Computed values

[hybrid DFT (HSE06)] Zn4Si2O7(OH)2·H2O [Imm2]: ΔEf = -1.8 eV per atom [experiment: formation enthalpy = -3865 kJ/mol for Zn4Si2H4O10 (298.15 K, melt solution calorimetry)]
[optB86b-vdW] monoclinic Rb5Li6B11O22 [No. 5]: ΔEf = -2.5 eV per atom
[HSEsol] L21 Co2TiGa: ΔEf = -0.6 eV per atom [experiment: formation enthalpy = -217 kJ/mol (give or take 0.027, at 298 K, by direct synthesis calorimetry)]
[DFT-LDA] monoclinic Sb2O5 (antimony pentoxide) [No. 15]: ΔEf = -1.6 eV per atom [experiment: formation enthalpy = -971.9 kJ/mol (298 K, Barin thermochemical tables)]
[vdW-DF2] CsCl-type thallium bromide: ΔEf = -1.0 eV per atom [experiment: formation enthalpy = -0.8975 eV/atom (298.15 K)]
[optB86b-vdW] L12 YbIn3: ΔEf = -0.4 eV per atom
[hybrid DFT (HSE06)] cubic Pd2ZrGa [No. 225]: ΔEf = -0.9 eV per atom
[r2SCAN+D4] CuAu-I-type platinum manganese: ΔEf = -0.8 eV per atom
[revPBE] alpha-manganese molybdate: ΔEf = -1.8 eV per atom [experiment: formation enthalpy = -1192 kJ/mol (298 K)]
[DFT (r2SCAN)] cubic FeCr2O4 (iron chromite) [No. 227]: ΔEf = -2.2 eV per atom [experiment: formation enthalpy = -1444.7 kJ/mol, or -2.139 eV/atom (chromite, 298 K)]
[rev-vdW-DF2] cubic GdIn3 [No. 221]: ΔEf = -0.5 eV per atom
[BEEF-vdW, with its ensemble's spread] monoclinic InCl3 (indium(III) chloride) [No. 12]: ΔEf = -1.2 eV per atom [experiment: formation enthalpy = -128.4 kcal/mol (298 K)]
[r2SCANh] tetragonal strontium tungstate: ΔEf = -2.9 eV per atom [experiment: formation enthalpy = -1639 kJ/mol (298 K, Barin's thermochemical tables)]
[optB86b-vdW] vacancy-ordered double perovskite cesium tellurium iodide: ΔEf = -0.9 eV per atom
[r2SCAN+D4] cubic boron antimonide: ΔEf = 0.3 eV per atom
[DFT (r2SCAN)] Heusler Rh2CuSn [No. 225]: ΔEf = -0.4 eV per atom